Simulation summary

[DFT (PBEsol)] Ag3AuSn [Cm]: bulk modulus = 113 GPa
[OFR2] C11b molybdenum digermanide, rhenium atom occupying a germanium lattice site, 1 out of 18: density of states within about 0.4 eV of the Fermi level = 0.397 states/eV per atom
[r²SCAN+D3(BJ)-ATM+SOC] Pt12HfIn7 [P3m1, no. 156], dopant pair: middle: density of states within about 0.4 eV of the Fermi level = 0.245 states/eV per atom
[hybrid DFT (HSE06)] Ba4Ag2N [P2_1/m, no. 11] (remark: doubtful: it includes the strain energy of another functional's geometry): formation energy = -0.28 eV per atom
[DFT (r2SCAN)] LaNiO3 [Imma, no. 74], neutral vacant lanthanum site, periodic cell with 40 atoms: mean outward shift of the defect site's first shell of neighbours = 0.154 Å, largest shift of a host atom = 0.341 Å
[MS-PBEl] TiSi2 [C2/c]: density of states within about 0.4 eV of the Fermi level = 0.270 states/eV per atom
[DFT-LDA] In4Al3As7 [Imm2, no. 44]: calculated gap between filled and empty levels = 0.130 eV
[r²SCAN+D3(BJ)] InGeS3 [C2/m, no. 12]: lattice constant a = 12.34 Å, lattice constant b = 3.627 Å, lattice constant c = 10.11 Å, density = 4.163 g/cm³, mean distance to the nearest neighbour = 2.313 Å, β of the conventional cell = 90.76 °
[PBEsol+DMFT] hcp nickel [P6_3/mmc, no. 194], substitutional silicon atom, 1 out of 36: largest lasting moment of a d shell in the paramagnet = 0.336 μB, largest instantaneous moment of a d shell = 1.044 μB
[DFT-LDA] Sb2Te5 [C2/m], sheet, 1 layer (remark: doubtful: it includes the strain energy of another functional's geometry): formation energy = 0.16 eV per atom
[hybrid DFT (HSE06)] ordered Zr0.6Ti0.4N [Immm, no. 71], (0 1 0) face, 6.7 Å thick (remark: doubtful: it includes the strain energy of another functional's geometry): surface energy = 1.38 J/m²
[DFT (r2SCAN)] TiMn2Sb [Fm-3m, no. 225], (1 1 0) face, 8.5 Å thick (remark: doubtful): magnetic moment = 1.41 μB per atom
[r²SCAN+rVV10] FeCoPtNi [I-4m2, no. 119], (1 0 0) face, 7.3 Å thick: magnetic moment = 1.57 μB per atom
[DFT (PBEsol)] Ga6Te3S2 [C2/m, no. 12]: density of states within about 0.4 eV of the Fermi level = 0.342 states/eV per atom
[rMS-RPBEl] MgCd2Se2Te [P3m1, no. 156], (11-20) face, 4.4 Å thick: ionization energy = 5.76 eV
[TM] wolframite-type ScNbO4 [P2/c]: calculated widest gap near the Fermi level = 3.653 eV, calculated gap between filled and empty levels = 3.653 eV; vs measured: band gap 4.8 eV (monoclinic wolframite-type, powder, UV-vis diffuse reflectance)
[SG4] La2Pd6In [P-3m1, no. 164], (10-11) face, 11.6 Å thick (remark: doubtful: it includes the strain energy of another functional's geometry): surface energy = 1.23 J/m²
[DFT (r2SCAN)] TiVWMn [F-43m], (110) surface, 6.4 Å film: work function = 4.70 eV
[DFT (PBEsol)] Pd6AuZn2, slab model of the (010) surface, ~11 Å thick ({001} of the parent tetragonal lattice): calculated band gap = 0.00 eV
[hybrid DFT (HSE06)] Zr5C3Sn2 [P-1, no. 2], neutral vacant zirconium site (site 3 of 3), periodic cell with 30 atoms: density of states within about 0.4 eV of the Fermi level = 0.270 states/eV per atom
[DFT (r2SCAN)] TiNb2Sn [P4_2/mmc, no. 131], neutral tin-on-niobium antisite, periodic cell with 32 atoms: mean outward shift of the defect site's first shell of neighbours = 0.054 Å, largest shift of a host atom = 0.160 Å
[DFT (PBEsol)] Cd2Ge2PBi3 [C2]: density of states within about 0.4 eV of the Fermi level = 0.164 states/eV per atom
[DFT (PBEsol)] Ca2LaCu4Ga2 [C2/m, no. 12], neutral vacant copper site (10-fold site), periodic cell with 27 atoms: density of states within about 0.4 eV of the Fermi level = 0.614 states/eV per atom
[optB86b-vdW] Y2Pd2In [P4/mbm] (remark: doubtful): density of states within about 0.2 eV of the Fermi level = 0.494 states/eV per atom